Computed values

When Mo (Im-3m) is measured, the mean surface energy is 1.96 J/m² (solid-vapor, at the melting point). Within revPBE, the (110) surface of Mo (space group Im-3m) (4.5 Å film) (remark: doubtful: it includes the strain energy of another functional's geometry) is found to have a γ<sub>surf</sub> of 2.6 J m-2. Within WC, B substituting for Si (site 2 of 2) in α-Si3N4 (space group P31c) (1 in 12) (remark: doubtful: it includes the strain energy of another functional's geometry) is found to have an energy of substitution of 2.3 eV. Within DFT (PBE), the (111) face of lanthanum hexaboride (space group Pm-3m) (film thickness 4.8 Å) (remark: doubtful: it includes the strain energy of another functional's geometry) is found to have a γ<sub>surf</sub> of 1.6 J m-2. In experiments on bulk NaCl (NaCl structure, Fm-3m), the band gap is 8.5 eV (approximate value). The (110) face of rock salt sodium chloride (film thickness 6.0 Å) was studied in PBE0@PBE, where its calculated bandgap equals 6.1 eV. In experiments on AgInSe2 (I-42d), the volume is 27.00 Å³/atom (diffraction). Within DFT (PBEsol), chalcopyrite silver indium selenide (space group I-42d) is found to have a cell volume per atom of 27 Å^3/atom. The (010) surface of RbRu2Ge2 (space group Fddd) (8.0 Å film) was studied in DFT (PBE), where its γ<sub>surf</sub> equals 1.1 J m-2. Within DFT (PBEsol), TaNbWP<sub>3</sub> (space group Amm2) is found to have a density of states within about 0.4 eV of the Fermi energy of 0.329 states/eV per atom. Within DFT (PBE), the (11-20) face of MgCdZnO<sub>3</sub> (space group P3m1) (film thickness 6.3 Å) is found to have an IP of 5.2 eV. Within PW91, the (100) face of indium bismuthide (space group P4/nmm) (film thickness 14.7 Å) (remark: doubtful: it includes the strain energy of another functional's geometry) is found to have a γ<sub>surf</sub> of 0.4 J m-2. Within PBEsol+D3(BJ), the (100) face of ordered Sn<sub>0.5</sub>Si<sub>0.5</sub>O<sub>2</sub> (space group Pmn2<sub>1</sub>) (film thickness 5.9 Å) is found to have an EA of 6.1 eV. The (010) face of Mg<sub>2</sub>SnS<sub>3</sub> (space group Immm) (film thickness 5.5 Å) was studied in DFT (PBE) (remark: doubtful: it includes the strain energy of another functional's geometry), where its γ<sub>surf</sub> equals 0.2 J m-2. Within DFT (PBEsol), the (11-20) face of zinc zirconate (space group R3c) (film thickness 7.9 Å) is found to have a γ<sub>surf</sub> of 1.2 J m-2. Within DFT (PBEsol), ScAlPb4Nb2O12 (space group Amm2) (remark: doubtful: it includes the strain energy of another functional's geometry) is found to have a mixing energy relative to ScPb<sub>2</sub>NbO<sub>6</sub> and AlPb<sub>2</sub>NbO<sub>6</sub> in the Pmm2 structure of -10.38 meV/atom. As measured, LiNbO3 (hexagonal, R3c) has a formation enthalpy of -1365.2 kJ/mol (298 K). Within WC, lithium niobate (space group C2/c) (remark: doubtful: it includes the strain energy of another functional's geometry) is found to have a ΔE<sub>f</sub> of -2.7 eV per atom. Within DFT (PBEsol), the neutral nitrogen self-interstitial (N<sub>i</sub>) in ordered In<sub>0.5</sub>Sc<sub>0.5</sub>N (space group Cm) (36-atom supercell, elemental reference states) is found to have an E<sub>f</sub> of 2.5 eV. The (110) surface of diamond cubic Si (space group Fd-3m) (3.8 Å film, hydrogen-capped) was studied in DFT-LDA, where its IP equals 5.2 eV. ordered NbAs<sub>0.5</sub>P<sub>0.5</sub> (space group Imm2) was studied in SCAN, where its calculated bandgap equals 0.0 eV. Within HSE06 hybrid DFT, the (11-20) surface of InAlPAs (space group R3m) (8.2 Å film) is found to have an EA of 3.7 eV. ZrMoS<sub>4</sub> (space group Pmmn) was studied in DFT-LDA, where its ΔE<sub>f</sub> equals -1.2 eV per atom. Within DFT (PBE), AgAlSeTe (space group Cc) is found to have a shortest interatomic contact of 2.440 Å. Experimentally, BiSbSe2Te (alloy, R-3m) has a bulk modulus of 46.5 GPa (high-pressure X-ray diffraction). BiSbSe<sub>2</sub>Te (space group C2/m) was studied in PET-OMAD-S+D3(BJ) (machine-learned potential), where its bulk elastic modulus equals 47 GPa. Within DFT (PBEsol), a cobalt substitutional on palladium (Co<sub>Pd</sub>) in PdNi<sub>2</sub> (space group P-3m1) (doped with 25% cobalt) is found to have a lattice parameter a of 2.558 Å, a c of 6.138 Å, a doped-site bond distance d<sub>avg</sub>, averaged over the 12 nearest neighbours of 2.549 Å and a volumetric strain based on volume per atom of -3.321 %. As measured, GaN (P63mc) has an ionisation energy of 7.5 eV (p-type; sum of electron affinity and band gap). Within r2SCAN+rVV10, the (10-10) face of alpha-gallium nitride (film thickness 8.3 Å) is found to have an IP of 5.9 eV. Within AM05, the (0001) surface of ScZn3 (space group P63/mmc) (8.8 Å film) is found to have a calculated bandgap of 0.0 eV.